First-principles data

InAlN2 in I-42d, (110) surface, 6.7 Å film by PBE0@PBE => conduction band minimum below the vacuum level 3.8 eV
fcc lithium metal, (110)-oriented surface, 6.1 Å film by PBEsol => average DOS within approximately ±0.2 eV of the Fermi level 0.580 states/eV per atom
MoSeTe, 2D sheet by PBEsol => average in-plane Young's modulus of the sheet 100.5 N/m
thiogallate-type cadmium aluminum selenide, neutral vacancy on the aluminum sublattice (VAl) (site 1 of 2), 35-atom cell by PBEsol => computed HOMO-LUMO energy gap ΔEHL 0.285 eV
spinel zinc orthostannate by MACE-MPA-0 (machine-learned potential) => atomic volume 12 A^3/atom
BiSbTe₃ in No. 12, 2D sheet, 1 layer by r2SCAN+D3(BJ) (remark: doubtful: it includes the strain energy of another functional's geometry) => E_f -0.1 eV/atom
Ge₂SiC in No. 156 by LDA => atomic volume 16 A^3/atom
ordered Sc₀.₅Al₀.₅N in No. 141, (001)-oriented surface, 6.3 Å film by PBE => conduction band minimum below the vacuum level 2.2 eV
ordered Na₀.₅Li₀.₅Ta₀.₅Nb₀.₅S₃ in No. 146 by HSE06@PBE => computed electronic band gap 1.9 eV
half-Heusler yttrium platinum antimonide, neutral vacancy on the antimony sublattice (VSb), 24-atom cell, from the pure elements by PBE (remark: doubtful: it includes the strain energy of another functional's geometry) => defect formation enthalpy ΔHf 3.3 eV
CdMg₃Zn₂Se₆ in No. 156 by SevenNet-0 (machine-learned potential) => stiffness matrix element C44 13.81 GPa, highest Γ-point phonon frequency of the simulation cell 279.5 cm^-1, energy relative to the composition-weighted average of CdZn₅Se₆ and CdMg₅Se₆ in their P3m1 forms 8.579 meV atom⁻¹
CsCuO in No. 63, (100)-oriented surface, 5.9 Å film by PET-OMat-S (machine-learned potential) => surface energy σ 0.2 J/m²
ordered Hf₀.₅Ti₀.₅O₂ in No. 12, (100)-oriented surface, 12.1 Å film by HSE06 => conduction band minimum below the vacuum level 3.7 eV
CoPdGeSi in P4mm by PBE => lattice parameter along the a axis 3.279 angstrom, c-axis length 5.097 angstrom, calculated density 8.059 g cm⁻³, mean distance to the closest neighbouring atom 2.398 angstrom, minimum interatomic distance 2.357 angstrom
CdZn4Te5 in R3m by bond-order (force field) => stiffness matrix element C44 20.03 GPa, VRH Poisson's ratio 0.331, speed of sound (longitudinal, polycrystalline) 3.590 km/s, transverse acoustic velocity vT in polycrystalline form 1.806 km/s, θD from elastic constants 197.2 K
LiFeP in P4/nmm, neutral P vacancy, 24-atom cell, from the pure elements by PBEsol => defect formation enthalpy ΔHf 4.1 eV
ordered In₀.₅Ga₀.₅N in No. 156 by PBEsol => lattice parameter along the a axis 3.351 angstrom, c-axis length 5.493 angstrom, calculated density 6.608 g cm⁻³, mean distance to the closest neighbouring atom 1.993 angstrom, minimum interatomic distance 1.925 angstrom
HgPbSTe in No. 160, (11-20)-oriented surface, 9.6 Å film by PBEsol => ionization energy 5.1 eV
B1 aluminum arsenide, neutral arsenic on the aluminum site (AsAl), 54-atom cell by LDA (remark: doubtful) => average DOS within approximately ±0.4 eV of the Fermi level 0.355 states/eV per atom
CsRbAgSbCl6 in F-43m, Ge substituting for Sb, 1 in 4 by r²SCAN (remark: doubtful) => substitution energy 0.4 eV
Pt2Mo-type VNi₂ in No. 71, (001)-oriented surface, 3.8 Å film by PBEsol => electron work function 5.1 eV
ZrSnSSe3 in P3m1, Al substituting for Sn, 1 in 4 by r2SCAN+D3(BJ) => substitution energy -0.4 eV
Hf₃Ge₂ in No. 127, neutral nitrogen interstitial (Nᵢ), 30-atom cell, Hf-rich by r²SCAN (remark: doubtful) => defect formation enthalpy ΔHf -2.6 eV
Ti₃CN₂ in No. 139, (001)-oriented surface, 6.4 Å film by r²SCAN => surface energy σ 1.3 J/m²
4H-SiC in P63mc, (10-10) surface, 8.0 Å film, hydrogen-capped by LDA => ionization energy 5.0 eV
wurtzite gallium(III) phosphide by PBE => atomic volume 21 A^3/atom; vs measured: GaP (F-43m): volume 20.24 Å³/atom (diffraction)
PdNiSi₂ in No. 11, (010)-oriented surface, 8.4 Å film by LDA => mean distance to the closest neighbouring atom 2.262 angstrom, film thickness (nucleus to nucleus) 6.614 angstrom, minimum interatomic distance 2.184 angstrom
AlGa5Se3S3, sheet by PBEsol => highest Γ-point phonon frequency of the simulation cell 416.1 cm^-1, mixing energy relative to isostructural Ga₂SeS and Al₂SeS sheets -2.807 meV atom⁻¹
trigonal antimony triiodide, 2D sheet, 1 layer by PBE+D3(BJ) => direction-averaged hole mass mh (harmonic mean) 1.263 m₀
Mn₂CoO₃ in No. 71, (001)-oriented surface, 13.4 Å film by PBEsol => surface energy σ 1.4 J/m²
K₄AgAuSbAs in No. 8 by PBEsol => atomic volume 31 A^3/atom
CdSnSb₂ in No. 160, substitutional phosphorus impurity at the antimony site (PSb) (next to 1 Cd and 3 Sn), 1 in 14 by PBE+D3 => average DOS within approximately ±0.4 eV of the Fermi level 0.265 states/eV per atom